First-principles data

Crystal & Symmetry & Case & measured & Functional & Remark & Result \\
\hline
D03 Fe$_{3}$Al & - & at 5 GPa & Fe3Al (Fm-3m) at ambient pressure: saturation moment per atom 1.3 μB & DFT (PBEsol) & - & net spin moment 1.42 μB per atom \\
orthorhombic HfZrO$_{4}$ & Cmmm, No. 65 & - & - & HSE06 hybrid DFT & - & computed band-gap energy 5.22 eV \\
trigonal SnO$_{2}$ & P3$_{2}$21, No. 154 & - & SnO2 (P42/mnm): volume 11.91 Å³/atom (diffraction) & SevenNet-l3i5 (machine-learned potential) & - & mean atomic volume 18.0 Å³ per atom \\
rhombohedral Li$_{2}$SnWTe$_{6}$ & R3, No. 146 & - & - & PET-OMat-S (machine-learned potential) & - & G$_{Hill}$ 4.62 GPa; isotropic Young's modulus in the Voigt–Reuss–Hill (VRH) scheme 12.47 GPa; elastic tensor component C$_{11}$ 27.79 GPa; elastic tensor component C$_{12}$ 18.60 GPa; elastic tensor component C$_{13}$ 6.40 GPa; elastic tensor component C$_{33}$ 15.96 GPa \\
tetragonal TiWRu$_{2}$N$_{2}$ & P4mm, No. 99 & - & - & DFT-LDA & - & theoretical density 11.10 g/cc; average distance from each atom to its closest neighbor 1.993 Å; unit-cell parameter a 2.948 Å; cell length c 7.951 Å; average W-site bond length (first coordination sphere) 1.957 Å \\
Sr3SnTi2O9 & P4/mmm & - & - & LAK & doubtful & harmonic mean of the directional hole effective masses 1.218 m_0 \\
monoclinic GaAlS$_{3}$ & Cc, No. 9 & -0.75% biaxial strain in the (001) plane & - & r2SCAN meta-GGA & - & effective mass of electrons 0.38 m_0 \\
orthorhombic PtPdBr$_{8}$ & Imm2, No. 44 & - & - & DFT (PBE) & - & formation enthalpy -0.24 eV/atom \\
cubic Y & Fm-3m, No. 225 & at 6 GPa & Y (phase not stated) at ambient pressure: band gap 0 eV (metallic, no gap) & AM05+SOC & - & computed band-gap energy 0.00 eV \\
cubic Pb$_{2}$MgWO$_{6}$ & Fm-3m, No. 225 & on the lattice of Ba2MgWO6 & - & DFT (PBEsol) & - & computed min. direct gap 2.586 eV \\
B1 SrS & - & - & smallest direct gap 4.83 eV (NaCl structure, 2 K, at X) & rSCAN & - & computed min. direct gap 3.389 eV \\
Al6Se5S & Cm & - & - & r2SCAN+D3(BJ) & - & mean atomic volume 24.3 Å³ per atom \\